Simulation summary

Ba$_{2}$CrO$_{6}$Ti in P4/mmm was studied in SevenNet-l3i5 (machine-learned potential), where its modulus of rigidity (Hill average) equals 81.07 GPa, its polycrystalline Young's modulus (Hill) equals 206.4 GPa, its elastic tensor component C$_{11}$ equals 241.2 GPa, its elastic tensor component C$_{12}$ equals 110.8 GPa, its elastic tensor component C$_{13}$ equals 110.1 GPa and its elastic tensor component C$_{33}$ equals 222.4 GPa. Within MACE-MPA-0 (machine-learned potential), AsKO$_{3}$Zn$_{4}$ in P$\bar{6}$m2 is found to have a modulus of rigidity (Hill average) of 25.19 GPa, a polycrystalline Young's modulus (Hill) of 66.29 GPa, an elastic tensor component C$_{11}$ of 128.9 GPa, an elastic tensor component C$_{12}$ of 61.17 GPa, an elastic tensor component C$_{13}$ of 26.67 GPa and an elastic tensor component C$_{33}$ of 80.58 GPa. Within PET-MAD-S 1.6 (machine-learned potential), AlAsNb$_{6}$ in Pm$\bar{3}$ is found to have a modulus of rigidity (Hill average) of 64.39 GPa, a polycrystalline Young's modulus (Hill) of 166.9 GPa, an elastic tensor component C$_{11}$ of 239.4 GPa, an elastic tensor component C$_{12}$ of 84.84 GPa, an elastic tensor component C$_{44}$ of 56.97 GPa and a Poisson's ratio from the Hill-averaged bulk and shear moduli of 0.296. Lu$_{2}$NiSi$_{3}$ in P$\bar{6}$m2 was studied in PET-OMat-S (machine-learned potential), where its modulus of rigidity (Hill average) equals 44.91 GPa, its polycrystalline Young's modulus (Hill) equals 117.0 GPa, its elastic tensor component C$_{11}$ equals 170.7 GPa, its elastic tensor component C$_{12}$ equals 102.0 GPa, its elastic tensor component C$_{13}$ equals 66.31 GPa and its elastic tensor component C$_{33}$ equals 113.4 GPa. Within SevenNet-0 (machine-learned potential), ordered Cd$_{0.25}$Zn$_{0.75}$O in Cm is found to have a modulus of rigidity (Hill average) of 31.93 GPa, a polycrystalline Young's modulus (Hill) of 88.09 GPa, a Poisson's ratio from the Hill-averaged bulk and shear moduli of 0.379, a longitudinal sound speed in the polycrystalline material of 5.349 km/s, a polycrystalline transverse sound velocity of 2.359 km/s and an elastic Debye temperature θ$_{D}$ of 333.2 K. CoCuPt in I4mm was studied in PET-OMat-S (machine-learned potential), where its modulus of rigidity (Hill average) equals 82.41 GPa, its polycrystalline Young's modulus (Hill) equals 214.6 GPa, its elastic tensor component C$_{11}$ equals 321.1 GPa, its elastic tensor component C$_{12}$ equals 94.90 GPa, its elastic tensor component C$_{13}$ equals 147.9 GPa and its elastic tensor component C$_{33}$ equals 213.3 GPa. P$_{4}$TlY$_{3}$ in Pm$\bar{3}$m was studied in PET-MAD-S 1.6 (machine-learned potential), where its modulus of rigidity (Hill average) equals 40.61 GPa, its polycrystalline Young's modulus (Hill) equals 103.5 GPa, its elastic tensor component C$_{11}$ equals 172.8 GPa, its elastic tensor component C$_{12}$ equals 27.88 GPa, its elastic tensor component C$_{44}$ equals 27.00 GPa and its Poisson's ratio from the Hill-averaged bulk and shear moduli equals 0.274. Co$_{5}$Cu$_{2}$Ni in P4/mmm was studied in EAM (force field), where its modulus of rigidity (Hill average) equals 64.87 GPa, its polycrystalline Young's modulus (Hill) equals 171.5 GPa, its elastic tensor component C$_{11}$ equals 276.7 GPa, its elastic tensor component C$_{12}$ equals 70.97 GPa, its elastic tensor component C$_{13}$ equals 137.0 GPa and its elastic tensor component C$_{33}$ equals 203.9 GPa. hexagonal Si$_{2}$W was studied in DFT (PBE), where its modulus of rigidity (Hill average) equals 147.5 GPa, its polycrystalline Young's modulus (Hill) equals 361.9 GPa, its elastic tensor component C$_{11}$ equals 422.5 GPa, its elastic tensor component C$_{12}$ equals 78.48 GPa, its elastic tensor component C$_{13}$ equals 144.0 GPa and its elastic tensor component C$_{33}$ equals 411.5 GPa. Experimentally, Si2W (I4/mmm) has a shear modulus of 204 GPa and a Young's modulus of 468 GPa. LuO$_{3}$Y in P3m1 was studied in SevenNet-l3i5 (machine-learned potential), where its modulus of rigidity (Hill average) equals 35.34 GPa, its polycrystalline Young's modulus (Hill) equals 98.04 GPa, its elastic tensor component C$_{11}$ equals 251.2 GPa, its elastic tensor component C$_{12}$ equals 148.5 GPa, its elastic tensor component C$_{13}$ equals 96.29 GPa and its elastic tensor component C$_{33}$ equals 169.3 GPa. Within MACE-MPA-0 (machine-learned potential), CdCoO$_{2}$ in R3m (remark: not the ground state) is found to have a modulus of rigidity (Hill average) of 21.52 GPa, a polycrystalline Young's modulus (Hill) of 60.78 GPa, an elastic tensor component C$_{11}$ of 155.4 GPa, an elastic tensor component C$_{12}$ of 99.82 GPa, an elastic tensor component C$_{13}$ of 83.81 GPa and an elastic tensor component C$_{33}$ of 197.3 GPa. Within PET-OMat-S (machine-learned potential), GeSi$_{3}$TaTi$_{3}$ in Pm is found to have a modulus of rigidity (Hill average) of 77.29 GPa and a polycrystalline Young's modulus (Hill) of 198.1 GPa. FeF2 in P42/mnm was studied in DFT (PBEsol), where its modulus of rigidity (Hill average) equals 32.83 GPa, its polycrystalline Young's modulus (Hill) equals 89.72 GPa and its highest spin moment of any atom equals 3.573 Bohr magnetons. When it is measured, the ordered moment is 3.93 μB (rutile, single crystal, for Fe, high-energy nonresonant magnetic x-ray diffraction). Within MACE-MPA-0 (machine-learned potential), AgAlCoTi in P4mm is found to have a modulus of rigidity (Hill average) of 53.30 GPa, a polycrystalline Young's modulus (Hill) of 139.8 GPa, an elastic tensor component C$_{11}$ of 174.0 GPa, an elastic tensor component C$_{12}$ of 87.64 GPa, an elastic tensor component C$_{13}$ of 102.5 GPa and an elastic tensor component C$_{33}$ of 182.0 GPa. Within rigid-ion Morse (force field), ordered Zn$_{2}$Ge$_{0.5}$Si$_{0.5}$O$_{4}$ in P3m1 is found to have a modulus of rigidity (Hill average) of 36.67 GPa, a polycrystalline Young's modulus (Hill) of 99.47 GPa, an elastic tensor component C$_{11}$ of 140.0 GPa, an elastic tensor component C$_{12}$ of 99.03 GPa, an elastic tensor component C$_{13}$ of 65.99 GPa and an elastic tensor component C$_{33}$ of 339.0 GPa. In6N5P in P3m1 was studied in DFT (PBEsol), where its modulus of rigidity (Hill average) equals 41.23 GPa, its polycrystalline Young's modulus (Hill) equals 110.6 GPa, its elastic tensor component C$_{11}$ equals 176.5 GPa, its elastic tensor component C$_{12}$ equals 92.00 GPa, its elastic tensor component C$_{13}$ equals 78.90 GPa and its elastic tensor component C$_{33}$ equals 194.1 GPa. InGaO3 in P63/mmc was studied in DFT (PBEsol), where its modulus of rigidity (Hill average) equals 76.39 GPa, its polycrystalline Young's modulus (Hill) equals 201.6 GPa, its elastic tensor component C$_{11}$ equals 279.4 GPa, its elastic tensor component C$_{12}$ equals 153.3 GPa and its elastic tensor component C$_{13}$ equals 133.4 GPa. rhombohedral BaO$_{3}$Ti was studied in PET-OMAD-S (machine-learned potential), where its modulus of rigidity (Hill average) equals 53.05 GPa, its polycrystalline Young's modulus (Hill) equals 137.9 GPa, its elastic tensor component C$_{11}$ equals 252.6 GPa, its elastic tensor component C$_{12}$ equals 72.70 GPa, its elastic tensor component C$_{13}$ equals 37.14 GPa and its elastic tensor component C$_{33}$ equals 235.7 GPa. In experiments on BaO3Ti (P4mm), the Young's modulus is 110 GPa (ceramic, poled). In experiments on BaO3Ti (tetragonal, P4mm), the shear modulus is 67 GPa (293 K, polycrystal average from single-crystal data). Within GFN1-xTB (tight binding), wurtzite BP in P63mc is found to have a modulus of rigidity (Hill average) of 137.1 GPa, a polycrystalline Young's modulus (Hill) of 321.0 GPa, a relative total energy (P63/mmc phase taken as zero) of -497.1 meV atom⁻¹, a Poisson's ratio from the Hill-averaged bulk and shear moduli of 0.171 and an estimated Vickers hardness (empirical correlation) of 20.69 GPa. In the lab, BP (F-43m) shows a shear modulus of 136 GPa, a Young's modulus of 324 GPa, a Poisson's ratio of 0.19 and a Knoop hardness of 3600 kgf/mm², or 35.3 GPa. Within DFT-LDA, PbSe$_{2}$Sr in R$\bar{3}$m (cell parameters taken from CaPbSe$_{2}$) is found to have a modulus of rigidity (Hill average) of 34.58 GPa, a polycrystalline Young's modulus (Hill) of 90.10 GPa, an elastic tensor component C$_{11}$ of 119.0 GPa, an elastic tensor component C$_{12}$ of 40.73 GPa and an elastic tensor component C$_{13}$ of 65.52 GPa. Within revPBE+D3(BJ), In2AlSb3 in P3m1 is found to have a modulus of rigidity (Hill average) of 22.85 GPa, a polycrystalline Young's modulus (Hill) of 59.11 GPa, an elastic tensor component C$_{11}$ of 82.61 GPa, an elastic tensor component C$_{12}$ of 32.45 GPa and an elastic tensor component C$_{13}$ of 27.53 GPa. Within PET-OMAD-S (machine-learned potential), IrSb3 in Im-3 is found to have a modulus of rigidity (Hill average) of 57.32 GPa, a polycrystalline Young's modulus (Hill) of 144.4 GPa, an elastic tensor component C$_{11}$ of 201.9 GPa, an elastic tensor component C$_{12}$ of 49.14 GPa, an elastic tensor component C$_{44}$ of 47.24 GPa and a Poisson's ratio from the Hill-averaged bulk and shear moduli of 0.260. diamond (C) was studied in PBE+D3(BJ), where its modulus of rigidity (Hill average) equals 534.6 GPa, its polycrystalline Young's modulus (Hill) equals 1142 GPa, its elastic tensor component C$_{11}$ equals 1072 GPa, its elastic tensor component C$_{12}$ equals 125.0 GPa and its elastic tensor component C$_{44}$ equals 579.8 GPa. When C (Fd-3m) is measured, the shear modulus is 535.7 GPa (295 K, Voigt-Reuss-Hill average of measured elastic constants), the Young's modulus is 1000 GPa (diamond), the C11 is 1076 GPa (diamond, 300 K), the C12 is 124 GPa (diamond, single crystal, 298 K, adiabatic) and the C44 is 576 GPa (cubic, single crystal). Within PET-OMat-S (machine-learned potential), Sn3Si5 in P-43m is found to have a modulus of rigidity (Hill average) of 37.94 GPa, a polycrystalline Young's modulus (Hill) of 94.18 GPa, an elastic tensor component C$_{11}$ of 97.30 GPa, an elastic tensor component C$_{12}$ of 42.29 GPa and an elastic tensor component C$_{44}$ of 47.07 GPa. Within DFT (PBE), O$_{6}$SnSr$_{2}$Ti in P4/mmm (cell parameters taken from Ba$_{2}$TiSnO$_{6}$) is found to have a modulus of rigidity (Hill average) of 82.34 GPa, a polycrystalline Young's modulus (Hill) of 201.0 GPa, an elastic tensor component C$_{11}$ of 224.1 GPa, an elastic tensor component C$_{12}$ of 66.75 GPa and an elastic tensor component C$_{13}$ of 66.98 GPa. Within SevenNet-0 (machine-learned potential), BrK in Fm$\bar{3}$m (cell parameters taken from KI) is found to have a modulus of rigidity (Hill average) of 2.06 GPa, a polycrystalline Young's modulus (Hill) of 5.32 GPa, an elastic tensor component C$_{11}$ of 6.29 GPa, an elastic tensor component C$_{12}$ of 3.22 GPa, an elastic tensor component C$_{44}$ of 2.51 GPa and a Poisson's ratio from the Hill-averaged bulk and shear moduli of 0.291. In experiments on unstrained BrK (cubic, Fm-3m), the Young's modulus is 26.9 GPa (single crystal), the C12 is 5.8 GPa (single crystal, 298 K) and the C44 is 5.1 GPa (single crystal, 298 K). In experiments on unstrained BrK (fcc, Fm-3m), the C11 is 34.19 GPa (single crystal, 300 K, adiabatic, ultrasonic). In experiments on unstrained BrK (rock salt, Fm-3m), the shear modulus is 7.83 GPa (298 K, Hill average of single-crystal constants, ultrasonic pulse). In experiments on unstrained BrK (rocksalt, Fm-3m), the Poisson's ratio is 0.3. wurtzite AlN in P63mc was studied in MEAM (force field), where its modulus of rigidity (Hill average) equals 70.18 GPa, its polycrystalline Young's modulus (Hill) equals 191.6 GPa, its elastic tensor component C$_{11}$ equals 328.1 GPa, its elastic tensor component C$_{12}$ equals 202.7 GPa, its elastic tensor component C$_{13}$ equals 176.5 GPa and its elastic tensor component C$_{33}$ equals 358.4 GPa. Experiment gives AlN (P63mc) a shear modulus of 130 GPa, a Young's modulus of 350 GPa (hexagonal, ceramic), a C11 of 410 GPa, a C12 of 148.5 GPa (single crystal, 300 K), a C13 of 100 GPa (wurtzite, 300 K) and a C33 of 402 GPa (wurtzite, Brillouin scattering). Within GFN1-xTB (tight binding), AlAs$_{2}$Ga$_{5}$P$_{4}$ in P3m1 is found to have a modulus of rigidity (Hill average) of 27.55 GPa, a polycrystalline Young's modulus (Hill) of 71.29 GPa, an elastic tensor component C$_{11}$ of 84.83 GPa, an elastic tensor component C$_{12}$ of 38.14 GPa, an elastic tensor component C$_{13}$ of 34.81 GPa and an elastic tensor component C$_{33}$ of 144.8 GPa. Within SevenNet-l3i5 (machine-learned potential), AlCu$_{2}$Ir in Cmmm is found to have a modulus of rigidity (Hill average) of 59.27 GPa, a polycrystalline Young's modulus (Hill) of 160.7 GPa, a Poisson's ratio from the Hill-averaged bulk and shear moduli of 0.355, a longitudinal sound speed in the polycrystalline material of 4.962 km/s, a polycrystalline transverse sound velocity of 2.350 km/s and an elastic Debye temperature θ$_{D}$ of 331.5 K. Within DFT (PBEsol), BrCsI$_{2}$Sn in Imma (Imma ordered phase) is found to have a modulus of rigidity (Hill average) of 8.81 GPa, a polycrystalline Young's modulus (Hill) of 22.88 GPa, an energy per atom referenced to the P4/mmm atomic arrangement of 2.334 meV atom⁻¹, a Poisson's ratio from the Hill-averaged bulk and shear moduli of 0.299, a longitudinal sound speed in the polycrystalline material of 2.620 km/s and a polycrystalline transverse sound velocity of 1.404 km/s. rock-salt InN in Fm$\bar{3}$m was studied in GFN1-xTB (tight binding), where its modulus of rigidity (Hill average) equals 73.04 GPa, its polycrystalline Young's modulus (Hill) equals 183.7 GPa, its elastic tensor component C$_{11}$ equals 292.4 GPa, its elastic tensor component C$_{12}$ equals 42.86 GPa and its elastic tensor component C$_{44}$ equals 50.25 GPa. Rh was studied in DFT (PBEsol) (remark: doubtful), where its modulus of rigidity (Hill average) equals 172.5 GPa, its Poisson's ratio from the Hill-averaged bulk and shear moduli equals 0.253, its longitudinal sound speed in the polycrystalline material equals 6.450 km/s, its polycrystalline transverse sound velocity equals 3.709 km/s and its elastic Debye temperature θ$_{D}$ equals 513.4 K. In the lab, it shows a shear modulus of 147 GPa (fcc), a Poisson's ratio of 0.26 (fcc), a longitudinal speed of sound of 6 km/s, a transverse speed of sound of 3.64 km/s (polycrystal) and a Debye temperature of 480 K (fcc).